DFT results

Calculations on AuLaO3 (Ama2, orthorhombic) with SevenNet-l3i5 (machine-learned potential) yield a mean atomic volume of 15.5 Å³ per atom. Measurements on AuLaO3 (Pbcm) find a volume of 15.02 Å³/atom (diffraction).
Calculations on AsCa4ClSe2 (I4/mmm, tetragonal) with B1WC yield a mean atomic volume of 25.3 Å³ per atom.